Simulation summary

With DFT (PBEsol), we obtain for Mg5In in P-62m a lattice constant a of 5.528 Å and a lattice constant c of 5.062 Å.
With DFT (PBE), we obtain for a (100)-oriented slab of aluminum oxide (Al2O3) (thickness t ≈ 12 Å) a lattice constant a of 2.950 Å, a lattice constant b of 5.689 Å, a mean distance to the nearest neighbour of 1.802 Å and a height between the outermost atoms of 9.673 Å.
With DFT (PBEsol), we obtain for In substituting for Zn in kesterite copper zinc tin sulfide (1-in-4 replacement) a lattice constant a of 5.426 Å, a lattice constant c of 10.85 Å, a mean distance from the doped site to its 4 nearest neighbours of 2.483 Å and a change in volume per atom of 2.657 %.
Calculations on ordered Ga0.5Al0.5Sb in R3m with DFT (PBE) yield a lattice constant a of 4.398 Å and a lattice constant c of 21.54 Å.
Calculations on In substituting for Si in NiSi2 in Fm-3m (1 in 16) with DFT (PBE) yield a lattice constant a of 5.497 Å, a mean distance from the doped site to its 4 nearest neighbours of 2.493 Å and a change in volume per atom of 2.963 %.
Calculations on Ca2CuAl7 in Cmm2 with DFT (PBEsol) yield a lattice constant a of 5.850 Å, a lattice constant b of 5.866 Å and a lattice constant c of 11.36 Å.
With DFT (PBEsol), we obtain for Sb substituting for Bi in CuBi in P63/mmc (1 in 16) a lattice constant a of 4.337 Å, a lattice constant c of 5.080 Å, a mean distance from the doped site to its 6 nearest neighbours of 2.734 Å and a change in volume per atom of -0.557 %.
With r2SCAN meta-GGA, we obtain for Cl substituting for O in NaTlO2 in R-3m (1-in-14 replacement) a lattice constant a of 3.431 Å, a lattice constant c of 16.71 Å, a mean distance from the doped site to its 6 nearest neighbours of 2.676 Å and a change in volume per atom of 5.749 %.
Calculations on In substituting for Cd in ordered Cd0.5Zn0.5O in Pmm2 (+1% biaxial strain in the (100) plane (indexed on the ordered cell), 25% In doping) with DFT (PBE) yield a lattice constant a of 3.388 Å, a lattice constant b of 3.458 Å, a lattice constant c of 5.018 Å, a mean distance from the doped site to its 4 nearest neighbours of 2.148 Å and a change in volume per atom of 0.585 %.
With DFT (PBE), we obtain for Al substituting for Si (next to 5 Si and 5 W) in TaW3Si8 in Fmmm (1 in 16) a lattice constant a of 6.483 Å, a lattice constant b of 6.497 Å, a lattice constant c of 15.98 Å, a mean distance from the doped site to its 10 nearest neighbours of 2.665 Å and a change in volume per atom of 0.715 %.
Calculations on orthorhombic BaCl2 in Pnma with DFT (PBEsol) yield a lattice constant a of 7.773 Å, a lattice constant b of 4.682 Å and a lattice constant c of 9.359 Å. Measurements on it find a = 7.878, b = 4.731, c = 9.415 Å (diffraction, on the paper's own axes).
With PBE+D3(BJ), we obtain for 2H-tantalum(IV) sulfide a lattice constant a of 3.301 Å, a lattice constant c of 12.04 Å, a density of 7.162 g/cm³, a mean distance to the nearest neighbour of 2.467 Å and a mean spacing of the layers of 6.021 Å. As measured, it has a = 3.317, c = 12.11 Å (powder XRD) and a density of 6.86 g/cm³ (hexagonal).
With DFT (PBEsol), we obtain for InVO3 in Pnma a lattice constant a of 5.343 Å, a lattice constant b of 7.642 Å, a lattice constant c of 5.217 Å, a density of 6.665 g/cm³, a mean distance to the nearest neighbour of 2.020 Å and a shortest distance between two atoms of 1.974 Å.
Calculations on ordered Ga0.8Al0.2P in R3m with DFT-LDA yield a lattice constant a of 3.822 Å, a lattice constant c of 46.81 Å, a density of 3.876 g/cm³, a mean distance to the nearest neighbour of 2.338 Å and a shortest distance between two atoms of 2.335 Å.
Calculations on Ge substituting for B in ScBS3 in I-4m2 (1-in-5 replacement) with DFT (PBEsol) yield a lattice constant a of 3.427 Å, a lattice constant c of 14.91 Å, a mean distance from the doped site to its 4 nearest neighbours of 2.332 Å and a change in volume per atom of 3.396 %.
With DFT (PBEsol), we obtain for NaLaCd4P4 in P2/m a lattice constant a of 7.017 Å, a lattice constant b of 4.289 Å, a lattice constant c of 7.411 Å, a density of 5.476 g/cm³, a mean distance to the nearest neighbour of 2.668 Å and a β of the conventional cell of 90.54 °.
With DFT-LDA, we obtain for Si2CGe in Cm a lattice constant a of 11.51 Å, a lattice constant b of 3.385 Å, a lattice constant c of 9.880 Å and a β of the conventional cell of 115.1 °.
With DFT (PBEsol), we obtain for Ba2HgBi2 in Ibam a lattice constant a of 7.331 Å, a lattice constant b of 14.47 Å, a lattice constant c of 7.264 Å, a density of 7.699 g/cm³, a mean distance to the nearest neighbour of 3.159 Å and a mean distance from Ba to its 8 nearest neighbours of 3.588 Å.
Calculations on PbSnSSe in R3m with DFT (PBEsol) yield a lattice constant a of 4.189 Å, a lattice constant c of 20.52 Å, a density of 6.983 g/cm³, a mean distance to the nearest neighbour of 2.925 Å and a shortest distance between two atoms of 2.887 Å.
Calculations on Zn substituting for Ga (site 2 of 3) in ordered Ga0.75Al0.25As in Pm (doped with 8.33% zinc) with DFT (PBE) yield a lattice constant a of 6.702 Å, a lattice constant b of 4.046 Å, a lattice constant c of 7.023 Å, a mean distance from the doped site to its 4 nearest neighbours of 2.469 Å and a change in volume per atom of -0.296 %.
Calculations on a 2D form of ordered GeS0.25Se0.75 with DFT (PBEsol) yield a lattice constant a of 3.898 Å, a lattice constant b of 8.056 Å and a height between the outermost atoms of 2.676 Å.
With DFT (PBE), we obtain for L12 AuCu3 in Pm-3m a lattice constant a of 3.784 Å. In the lab, AuCu3 (Pm-3m) shows a = 3.748 Å (Cu3Au I, 291 K, X-ray diffraction).
Calculations on Mo substituting for Nb in delta′-niobium mononitride in P6_3/mmc (1-in-18 replacement) with DFT (PBE) yield a lattice constant a of 2.976 Å, a lattice constant c of 5.570 Å, a mean distance from the doped site to its 6 nearest neighbours of 2.188 Å and a change in volume per atom of -0.323 %.
With DFT (PBEsol), we obtain for Ga substituting for Zn (site 1 of 2) in CdZn2In2O6 in R3m (doped with 25% gallium) a lattice constant a of 3.428 Å, a lattice constant c of 43.62 Å, a mean distance from the doped site to its 4 nearest neighbours of 1.963 Å and a change in volume per atom of -0.304 %.
Calculations on ordered Cd0.5Zn0.5Te in P3m1 with DFT (PBE) yield a lattice constant a of 4.518 Å and a lattice constant c of 22.27 Å.
Calculations on N substituting for O (site 5 of 5) in SiO2 in C2 (1 in 24) with DFT (PBEsol) yield a lattice constant a of 6.878 Å, a lattice constant b of 7.648 Å, a lattice constant c of 6.818 Å, a mean distance from the doped site to its 2 nearest neighbours of 1.678 Å and a change in volume per atom of 0.720 %.
Calculations on W substituting for In in InAlO3 in R32 (1-in-8 replacement) with DFT (PBE) yield a lattice constant a of 5.240 Å, a lattice constant c of 13.71 Å, a mean distance from the doped site to its 6 nearest neighbours of 2.133 Å and a change in volume per atom of -0.406 %.
Calculations on Cu3In2AlO6 in C2/m with DFT (PBEsol) yield a lattice constant a of 11.55 Å, a lattice constant b of 3.137 Å, a lattice constant c of 9.386 Å, a density of 6.066 g/cm³, a mean distance to the nearest neighbour of 1.890 Å and a β of the conventional cell of 119.0 °.
Calculations on Pb substituting for Ti (site 2 of 2) in Ti2NbVO8 in P1 (1-in-6 replacement) with DFT-LDA yield a lattice constant a of 3.761 Å, a lattice constant b of 6.488 Å, a lattice constant c of 6.592 Å, a mean distance from the doped site to its 6 nearest neighbours of 2.404 Å and a change in volume per atom of 3.828 %.
Calculations on cadmium(II) oxide (CdO) in Fm-3m with DFT (PBEsol) yield a lattice constant a of 4.703 Å. When CdO (Fm-3m) is measured, a = 4.69 Å.
With r2SCAN meta-GGA, we obtain for B substituting for C (next to 2 Si and 2 Sn) in Sn4Si4C5Ge3 in Pm (1-in-10 replacement) a lattice constant a of 6.359 Å, a lattice constant b of 3.535 Å, a lattice constant c of 12.14 Å, a mean distance from the doped site to its 4 nearest neighbours of 2.152 Å and a change in volume per atom of 0.488 %.
With DFT (PBEsol), we obtain for Hf2GeSiO8 in I-4m2 a lattice constant a of 6.633 Å and a lattice constant c of 6.105 Å.